DFT results

BCoMo (space group No. 62), compare: mixture by PBEsol against the same mixture => formation energy with respect to competing phases (PBEsol) -46 meV/atom
KNaO (space group No. 215) by r2SCANh => total magnetic moment per atom 0.00 μB/atom
ordered ScIn0.75Ga0.25 (space group No. 139) by DFT (PBE) => formation energy from the elements -0.46 eV atom⁻¹
NiFe2O4 (nickel ferrite) (space group No. 36) by r2SCAN+U => max. atomic moment 3.97 μ_B, saturation magnetisation μ_0M_s 0.32 T, E(lowest non-FM order) − E(FM) -156.1 meV per magnetic atom [measured: NiFe2O4 (inverse spinel, Fd-3m): ordered moment = 4.73 μB (for Fe, octahedral B site, neutron diffraction); NiFe2O4 (spinel, Fd-3m): saturation magnetisation = 0.339 T (298 K)]
F7Fe2Rb3 (space group No. 139) by r2SCAN+U => formation energy from the elements -2.81 eV atom⁻¹
GaLi5Se4 (space group No. 6) by HSEsol => calculated bandgap 2.21 eV [measured: GaLi5Se4 (monoclinic Li5GaS4-type, P21/m): band gap = 3.2 eV (powder, diffuse reflectance spectroscopy)]
BaGa2SiS6 (space group P1) by DFT (PBE) => total magnetic moment per atom 0.00 μB/atom
SrLaCrTaO6 (space group P21) by r2SCAN meta-GGA => calculated bandgap 1.15 eV